First-principles data

We ran HSE06+D3 on F2H2Sn [C2/c] (P = 2 GPa) (remark: doubtful: it relaxed to a cell whose proportions differ from the given one's by over 8%) and found that its electron effective mass m* is 0.79 mₑ.

We ran DFT-LDA on C12H8AgN5O3 [C2] (P = 4.5 GPa) and found that its electron effective mass m* is 1.77 mₑ.

As measured, SiC (α, P63mc) has an electron mass of 0.62 m_e (weighted average over directions). When SiC [P3m1] is calculated with r2SCAN meta-GGA, the electron effective mass m* is 0.35 mₑ.

When C8H6N2O2S4 [P-1] (P = 1.5 GPa) is calculated with PBEsol+D3, the electron effective mass m* is 0.77 mₑ.

We ran GLLB-SC on Al2SSe2 [Cc] (uniaxial strain ε = +0.5% along [001]) and found that its electron effective mass m* is 0.28 mₑ.

When Ca2GeSiSr2 [Imma] ((001) biaxial strain, ε = +1.5%) is calculated with GLLB-SC, the electron effective mass m* is 0.37 mₑ.

We ran r²SCAN+D3(BJ) on C16Cl8N2 [P-1] and found that its electron effective mass m* is 3.72 mₑ.

When O6TeY2 [I-42m] is calculated with DFT-LDA, the electron effective mass m* is 0.60 mₑ.

When CaK2Se2 [P-3m1] ((10-10) biaxial strain, ε = +0.8%) is calculated with HSE06 hybrid DFT, the electron effective mass m* is 0.27 mₑ.

We ran LMBJ on I6RbTa [R-3m] and found that its electron effective mass m* is 2.44 mₑ.

When Br2FHPb2 [P-4m2] is calculated with MVS, the electron effective mass m* is 0.39 mₑ.

When Ca2Cl3Cs2FH2 [Cmme] is calculated with r2SCAN meta-GGA, the electron effective mass m* is 0.60 mₑ.

When O3PdSr [P6_3/mmc] (constrained to the BaPdO3 lattice) is calculated with BEEF-vdW, the electron effective mass m* is 1.23 mₑ.

We ran DFT-LDA on ordered Cs0.75Rb0.25Cl [Im-3m] and found that its electron effective mass m* is 0.39 mₑ.

We ran HSE06 hybrid DFT on Hg2Mg6S7Se [P3m1] and found that its electron effective mass m* is 0.23 mₑ.

We ran DFT (PBEsol) on BiNaO6Pb2 [C2/m] and found that its electron effective mass m* is 0.54 mₑ.

When Br3InK [R3] (constrained to the KInCl3 lattice) is calculated with HSE06 hybrid DFT, the electron effective mass m* is 0.41 mₑ.

When Li2CdTe2 [P21/m] (at 1 GPa) is calculated with r²SCAN+rVV10, the electron effective mass m* is 0.33 mₑ.

We ran DFT (PBEsol) on F6InSb [C2/m] (uniaxial strain ε = +1.5% along [100]) (remark: doubtful) and found that its electron effective mass m* is 0.52 mₑ.

When Ga2SeTi6 [Fm-3m] is calculated with r2SCAN meta-GGA (remark: doubtful: the gap is so narrow that the bands may be inverted), the electron effective mass m* is 1.01 mₑ.

We ran HSE06+D3(BJ) on C16H4Cl4N4 [P-1] ((010) biaxial strain, ε = +0.5%) and found that its electron effective mass m* is 4.41 mₑ.

We ran r²SCAN+D3(BJ) on LiBi4Ta3O14 [C2/c] and found that its electron effective mass m* is 1.34 mₑ.

We ran r²SCAN+D3(BJ) on CSe2 (carbon diselenide) [Pbcn] (P = 6 GPa) (remark: doubtful) and found that its electron effective mass m* is 0.58 mₑ.

As measured, unstrained ZnS (P63mc) has an electron mass of 0.28 m_e (experimental value quoted from Madelung's 1992 compilation). When wurtzite ZnS [P63mc] (+2.4% shear strain between [1-100] and [11-20]) is calculated with r²SCAN+D3(BJ), the electron effective mass m* is 0.20 mₑ.

When GaB3N4 [Imm2] (at 6 GPa) is calculated with DFT-LDA, the electron effective mass m* is 0.38 mₑ.

We ran r2SCAN meta-GGA on F4H2K3Lu [C2/m] (remark: doubtful) and found that its electron effective mass m* is 1.57 mₑ.

When Ba2O3Zn [Immm] (uniaxial strain ε = -1% along [100]) is calculated with r2SCAN meta-GGA, the electron effective mass m* is 0.61 mₑ.

We ran HSE06+D3 on beta-KrF2 [P42/mnm] (at 8 GPa) and found that its electron effective mass m* is 0.80 mₑ.

When AgAuCs2S2 [P-6m2] is calculated with HSE12, the electron effective mass m* is 0.08 mₑ.

We ran HSE06 hybrid DFT on GeO2 (germanium oxide) [C2/m] and found that its electron effective mass m* is 0.50 mₑ.

When Al4PAsSb2 [Cm] (-3% uniaxial strain along [001]) is calculated with r2SCAN meta-GGA, the electron effective mass m* is 0.36 mₑ.

When F12MnSnTl4 [R-3m] ((0001) biaxial strain, ε = -1%) is calculated with DFT (PBEsol) (remark: doubtful), the electron effective mass m* is 7.86 mₑ.